Calculated properties

Sn3SiC4 [P-43m], +1.6% biaxial strain in the (001) plane | LAK | mean electron mass 0.37 m_e
CoCuTa2 [Amm2] | DFT (PBE) | theoretical band gap 0.00 eV
Si3N4 [I-43d], on the lattice of Ge3N4 | DFT (PBE) (remark: without LO-TO splitting) | top optical phonon 715 cm-1; vs measured: unstrained Si3N4 (P63/m): highest zone-centre phonon 1047 cm⁻¹ (Raman)
InN7Sc6 [R-3m] | DFT (PBE) (remark: doubtful: the gap is so narrow that the bands may be inverted) | hole mass (harmonic mean over directions) 0.392 m_e
ordered Cd0.5Zn0.5WO4 [P2] | DFT (PBE) | energy of formation -1.89 eV/atom
cubic F6MnRb2 | AM05 | net moment 0.33 μB/atom
Cs3Bi [Fm-3m] | HSE06 hybrid DFT | theoretical band gap 0.98 eV; vs measured: band gap 0.55 eV (β)
Mn2O10Sr4V [I4/mmm] | PBE+U | net moment 0.41 μB/atom
Hg3MgS6Zn2 [P3m1], [0001] axis strained uniaxially by -1.5% | HSE06@PBE | theoretical band gap 1.27 eV
Co3NiSi8 [R-3m], -3% biaxial strain in the (0001) plane, other dimensions held | DFT-LDA | density of states within about 0.4 eV of the Fermi level 0.239 states/eV per atom | energy relative to the unstrained cell 34.40 meV/atom | mean in-plane stress, positive in tension -16.05 GPa
CGaGeV [P3m1] | MACE-MPA-0 (machine-learned potential) | shear modulus (Hill average) 22.65 GPa | Young's modulus (Hill average) 62.07 GPa | elastic constant C11 123.5 GPa | elastic constant C12 78.64 GPa | elastic constant C13 56.24 GPa | elastic constant C33 100.9 GPa
ordered Sn0.5Ge0.5 [P2] | LAK | density of states within about 0.4 eV of the Fermi level 0.364 states/eV per atom
GeSi3O8 [C2/m], +1% biaxial strain in the (100) plane | DFT (PBE) | theoretical band gap 3.55 eV
CdTl [P4/mmm] | DFT (PBE) | theoretical band gap 0.00 eV
TiPtAl2 [Fm-3m], on the lattice of TiNiAl2 | DFT (PBE) | net moment 0.53 μB/atom
Zr3Ge3N8 [C2], -1% biaxial strain in the (100) plane | r2SCAN meta-GGA | longest distance from Zr to its first shell of neighbours 2.186 Å | strain normal to the (100) plane 1.406 %